Calculated properties

crystal; symmetry; case; functional; remark; result; experimental value
Sr₂IrO₄; I4/mmm; at the lattice parameters of Sr₂HfO₄; LDA; -; net magnetization 0.00 μB per atom; unstrained Sr2IrO4 (I41/acd): saturation moment per atom = 0.02 μB (weak ferromagnetic net moment from canted spins)
BiAlO₃; R3m; -; HSE06@PBE; -; calculated direct gap E_g,dir 4.098 eV; -
CoPtAl₂; P3m1; -; PBEsol; -; "ρ_calc 9.188 g cm⁻³; mean nearest-neighbour (NN) spacing 2.479 Å; a 2.802 Å; c-axis length 24.56 Å; Pt-site bond length averaged over the 12 nearest neighbours 2.744 Å"; -
rock-salt PbSe; Fm-3m; -; SevenNet-l3i5 (machine-learned potential); -; average volume per atom 30.1 A^3/atom; volume = 28.71 Å³/atom (diffraction)
CdI2; -; sheet, +2% biaxial strain in its plane; r2SCAN; -; "mean nearest-neighbour (NN) spacing 3.034 Å; geometric thickness (center to center of the outermost atoms) 3.365 Å; shortest bond length from I to its first coordination sphere 3.034 Å; largest I–ligand distance in the first coordination shell 3.034 Å"; -
TlMgLaMoO₆; F-43m; -; vdW-DF-cx; -; E_f -2.59 eV/atom; -
In8Te4Se3S; -; sheet, +0.75% biaxial strain in its plane; PBEsol; doubtful; conduction band minimum below the vacuum level 4.29 eV; -
Ga5N2As3; C2; -; PBEsol; -; "shortest bond length from N to its first coordination sphere 1.973 Å; largest N–ligand distance in the first coordination shell 2.028 Å"; -